{"compound": "SnGeSe2", "space_group": "Pmc21", "system": "sheet, N = 2 layers", "method": "rSCAN", "theoretical bandgap [eV]": 1.05}
{"compound": "B6C3SeS2", "system": "sheet", "method": "DFT (LDA)", "theoretical bandgap [eV]": 1.12}
{"compound": "Hf3Zr2TiN6", "space_group": "C2/m", "system": "(100)-oriented surface, d_slab = 14.2 Å", "method": "DFT-PBE", "theoretical bandgap [eV]": 0.00}
{"compound": "MgZn2O3", "space_group": "Cmc21", "method": "DFT (LDA)", "theoretical bandgap [eV]": 1.44, "experiment": "MgZn2O3 (alloy, P63mc): band gap = 3.99 eV (film, optical transmission)"}
{"compound": "LuInAl2O6", "space_group": "R3", "method": "mBJ", "theoretical bandgap [eV]": 4.76}
{"compound": "CsNiCl3", "space_group": "P63/mmc", "method": "DFT-HSE06", "theoretical bandgap [eV]": 4.24, "experiment": "optical gap = 3.51 eV (powder, diffuse reflectance)"}
{"compound": "Al2SiO5", "space_group": "Cmcm", "method": "DFT-PBEsol", "theoretical bandgap [eV]": 5.50, "experiment": "Al2SiO5 (Pnma): band gap = 9.1 eV (single crystal, XPS valence edge plus core-level electron energy loss onset)"}
{"compound": "Au6CdZrSe3S3", "space_group": "R3", "method": "PBE0@PBE", "theoretical bandgap [eV]": 1.51}
{"compound": "In2AlNP2", "space_group": "P3m1", "system": "(11-20)-oriented surface, d_slab = 5.8 Å", "method": "DFT-HSE06", "theoretical bandgap [eV]": 1.50}
{"compound": "BiCl3", "space_group": "Pm-3m", "method": "HSE06@PBE", "theoretical bandgap [eV]": 1.71}
{"compound": "Al2SeS", "space_group": "Pmn21", "method": "DFT (LDA)", "theoretical bandgap [eV]": 1.65}
{"compound": "Ni3S2", "space_group": "R32", "system": "(10-11) surface, 12.2 Å film", "method": "r²SCAN+rVV10", "theoretical bandgap [eV]": 0.00, "experiment": "bulk Ni3S2 (R32): band gap = 0 eV (a metal, no gap)"}